Calculated properties

## tetragonal ordered Al0.5Ga0.5N in P-4m2, superlattice, 2/2 stacking
DFT-PBEsol results
lattice thermal conductivity (κxx + κyy + κzz)/3 at 300 K: 108.0 W/m·K
κL (⊥ c, 300 K): 125.0 W/m·K
phonon thermal conductivity along the c-axis at 300 K: 74.06 W/m·K
orientation-averaged phonon thermal conductivity at 300 K for isotopically pure material: 116.0 W/m·K

## monoclinic Mo1 Re1 S6 Ti1 in Cm, under 3 GPa
BEEF-vdW results
DOS near EF (about ±0.2 eV): 0.204 states/eV per atom

## orthorhombic Au1 Nb1 in Cmme
PET-OMAD-S (machine-learned potential) results
remark: without LO-TO splitting
top zone-centre optical mode: 227 cm⁻¹

## tetragonal Ag1 Ge1 O4 Sc1 in I-4
DFT-PBEsol results
hole effective mass (harmonic mean over directions): 4.248 m₀
Hill shear modulus: 12.81 GPa
Hill-averaged Young's modulus: 36.00 GPa
C11: 78.64 GPa
C12: 52.22 GPa

## trigonal Mn1 Te2 in P-3m1, lattice fixed to that of VTe2
r2SCAN+rVV10 results
remark: without LO-TO splitting
top zone-centre optical mode: 247 cm⁻¹
measured: unstrained Mn1 Te2 (Pa-3): highest zone-centre phonon 183 cm⁻¹ (single crystal, polarised Raman scattering)

## PdGeS2Se in C2/m
optB88-vdW results
electron effective mass m*: 0.38 m₀

## WTa2Mo3 in Cmm2
EAM (force field) results
mean atomic volume: 16.4 Å³ per atom

## Au4AgSn3 in Pmm2, -2% uniaxial strain along [001]
PBEsol+D3(BJ) results
DOS near EF (about ±0.2 eV): 0.380 states/eV per atom

## rhombohedral Al1 B1 N2 in R3m
DFT-PBEsol results
Hill shear modulus: 144.7 GPa
Hill-averaged Young's modulus: 365.3 GPa
C11: 451.2 GPa
C12: 174.9 GPa
C13: 95.96 GPa

## orthorhombic Cd1 Hg1 S2 Te4 Zn4 in C222
DFT-HSE06 results
formation energy from the elements: -0.60 eV per atom

## In2PSb in C2/m
SOGGA11 results
remark: without LO-TO splitting
top zone-centre optical mode: 202 cm⁻¹

## ScSbO4 in Cmmm, -1.6% uniaxial strain along [010]
DFT-HSE06 results
theoretical smallest valence-to-conduction band gap at the same k-point: 3.356 eV

## cubic Mg1 Nb1 Ni1 Ru1 in F-43m
rMS-RPBEl results
DOS near EF (about ±0.2 eV): 0.845 states/eV per atom
mean magnitude of the group velocity on the Fermi surface: 3.248 10⁵ m/s

## MoTaNbAl9 in Fmm2
MACE-MPA-0 (machine-learned potential) results
compression modulus: 155 GPa

## rhombohedral Al2 As5 B2 Ga1 in R3m
PBE0-1/3 results
theoretical smallest valence-to-conduction band gap at the same k-point: 2.352 eV

## rhombohedral Ge1 Pb1 Se1 Te1 in R3m
PET-MAD-S 1.6 (machine-learned potential) results
Hill shear modulus: 16.76 GPa
Hill-averaged Young's modulus: 41.81 GPa
C11: 64.82 GPa
C12: 16.68 GPa
C13: 20.33 GPa
C33: 26.58 GPa

## tetragonal ordered Cd0.6Zn0.4Se0.2Te0.8 in I-4m2
SG4 results
remark: doubtful
mean electronic dielectric constant ε∞: 9.405
orientationally averaged refractive index in the long-wavelength limit: 3.067

## hexagonal Cs1 La1 Te2 in P6_3/mmc
DD-r2SCANH results
theoretical smallest valence-to-conduction band gap at the same k-point: 3.242 eV

## trigonal Al3 Cu4 Ir1 in P3m1
WC results
DOS near EF (about ±0.2 eV): 0.350 states/eV per atom

## NbNi4Ga in C2/m
DFT-HSE06 results
remark: doubtful: it relaxed to a cell whose proportions differ from the given one's by over 8%
compression modulus: 194 GPa

## monoclinic Ag1 F5 Fr1 in C2/m
DFT-r2SCAN results
lowest optical-branch frequency at the BZ center (negative for an imaginary mode): 49.32 cm⁻¹

## monoclinic Br4 Ca1 Tl2 in C2/m
DFT-HSE06 results
formation energy from the elements: -1.53 eV per atom

## tetragonal Ag1 Pt5 in P4/mmm
DFT-r2SCAN results
lowest optical-branch frequency at the BZ center (negative for an imaginary mode): 43.25 cm⁻¹

## hexagonal Pd1 Pt1 in P-6m2
RPA@r2SCAN results
remark: doubtful: it includes the strain energy of another functional's geometry
formation energy from the elements: 0.01 eV per atom

## rhombohedral ordered PbS0.8Se0.2 in R-3m
DFT-PBEsol results
mean atomic volume: 26.2 Å³ per atom

## CaMgGe3 in Pmn21
DFT-PBEsol results
formation energy from the elements: -0.21 eV per atom

## tetragonal Br1 La2 O4 Sm1 in P4/mmm
MACE-MPA-0 (machine-learned potential) results
Hill shear modulus: 18.77 GPa
Hill-averaged Young's modulus: 50.52 GPa
C11: 151.3 GPa
C12: 51.43 GPa
C13: 16.62 GPa
C33: 68.89 GPa

## PbAl2Si2O8 in P-3
MACE-MPA-0 (machine-learned potential) results
C44: 26.70 GPa
polycrystalline Poisson's ratio ν (Hill average): 0.311
isotropic aggregate VP: 5.856 km/s
transverse sound velocity vt of the polycrystalline aggregate: 3.066 km/s
Debye temperature from elastic constants: 420.0 K

## NaGaAs in C2/m, +3.38% shear strain between [001] and [010]
rVV10 results
lowest optical-branch frequency at the BZ center (negative for an imaginary mode): 73.60 cm⁻¹

## trigonal Cl6 Li1 Rb1 Te1 in P312
DFT-HSE06 results
mean atomic volume: 31.7 Å³ per atom

## rhombohedral ordered Cd0.4Hg0.6Te in R3m, (0001) biaxial strain, ε = -2%
DFT-PBEsol results
lowest optical-branch frequency at the BZ center (negative for an imaginary mode): 16.27 cm⁻¹

## defect stannite ZnGa2Se4
DFT-r2SCAN results
lowest optical-branch frequency at the BZ center (negative for an imaginary mode): 81.87 cm⁻¹
lattice thermal conductivity (κxx + κyy + κzz)/3 at 300 K: 9.261 W/m·K
κL (⊥ c, 300 K): 9.845 W/m·K
phonon thermal conductivity along the c-axis at 300 K: 8.094 W/m·K
orientation-averaged phonon thermal conductivity at 300 K for isotopically pure material: 9.578 W/m·K